antiferroelectric potassium cyanide | DFT-PBE | a-axis length 4.254 Å | b-axis length 6.235 Å | cell parameter along the c axis 5.339 Å [measured: a = 4.187 Å (45 K, time-of-flight neutron powder diffraction, on the paper's own axes)]